First-principles data

PET-OMAD-S (machine-learned potential) gives famatinite Cu3SbS4 (space group I-42m) a volume of 18.9 Å³ per atom. Experiment gives it a volume of 19.55 Å³/atom (diffraction).